Calculated properties

DFT (PBEsol) predicts that Pb3Si5 [R3m] has a volume per atom of 28.1 Å³/atom. SevenNet-l3i5+D3(BJ) (machine-learned potential) gives HfSiO₄ [P-6m2] a volume per atom of 23.2 Å³/atom. In the lab, HfSiO4 (I41/amd) shows a volume of 10.73 Å³/atom (diffraction). DFT (PBE) gives ordered Sn₀.₇₅Ge₀.₂₅O₂ [Cmmm] a volume per atom of 11.9 Å³/atom. PET-OMAD-S (machine-learned potential) predicts that Ti₃Mo₃C₂N₄ [P-3m1] has a volume per atom of 9.9 Å³/atom. rigid-ion Morse (force field) gives Ba2SrTi3O9 [P-3m1] a volume per atom of 12.6 Å³/atom. revPBE predicts that ordered Ga₀.₇₅In₀.₂₅Sb [P-43m] has a volume per atom of 32.9 Å³/atom. DFT (PBE) gives Li₃SeS₂ [P4/mmm] a volume per atom of 15.9 Å³/atom. PET-MAD-S 1.6 (machine-learned potential) predicts that GaAlP2 [Pm] (Pm order with 44% unlike pairs) has a volume per atom of 20.4 Å³/atom. DFT (PBEsol) predicts that ordered Hf₀.₂₅Ti₀.₇₅Si [Pmmm] (at a pressure of 7.5 GPa) has a volume per atom of 14.2 Å³/atom. DFT (r2SCAN) gives Ni₃Pb₂S₂ [R-3m] (under biaxial strain of -1.5% in the (0001) plane) a volume per atom of 17.5 Å³/atom. As measured, unstrained Ni3Pb2S2 (R-3m) has a volume of 17.51 Å³/atom (diffraction). DFT (PBE) gives AuLi₂F₃ [I4/mmm] a volume per atom of 13.8 Å³/atom. PET-OMat-S (machine-learned potential) predicts that MgGeSi₂N₄ [I-4] has a volume per atom of 11.7 Å³/atom. DFT (PBE) gives TbRe₂Fe₁₀ [Immm] a volume per atom of 13.1 Å³/atom. DFT-LDA gives ordered AlIn₀.₅Ga₀.₅O₃ [R3] a volume per atom of 9.5 Å³/atom. DFT (PBE) gives ordered CdSe₀.₂₅Te₀.₇₅ [P3m1] (under biaxial strain of -1% in the (0001) plane) a volume per atom of 34.2 Å³/atom. PET-OMat-S (machine-learned potential) gives ordered Ga₀.₅In₀.₅N [P-6m2] a volume per atom of 13.6 Å³/atom. SevenNet-0 (machine-learned potential) gives CuSbF4 [R-3m] a volume per atom of 13.8 Å³/atom. PBE+U predicts that RbCr₃NbO₉ [Pmn2₁] has a volume per atom of 13.0 Å³/atom. PET-OMat-S (machine-learned potential) predicts that GaAlN2 [P3m1] (+1.2% biaxial strain in the (0001) plane) has a volume per atom of 11.4 Å³/atom. DFT (PBEsol) gives D023 ZrAl₃ [I4/mmm] (under biaxial strain of +2% in the (001) plane) a volume per atom of 17.6 Å³/atom. Experiment gives unstrained ZrAl3 (I4/mmm) a volume of 17.26 Å³/atom (diffraction). MS2 gives antifluorite Li₂Te a volume per atom of 22.7 Å³/atom. Experiment gives it a volume of 22.93 Å³/atom (diffraction). PET-OMat-S (machine-learned potential) gives LiZrNbAg [Pmm2] a volume per atom of 18.3 Å³/atom. MACE-MPA-0 (machine-learned potential) gives Co2FeAl [Cmmm] a volume per atom of 11.7 Å³/atom. rev-vdW-DF2 predicts that ordered GeS₀.₂₅Se₀.₇₅ [Pm] (at a pressure of 1 GPa) has a volume per atom of 22.1 Å³/atom.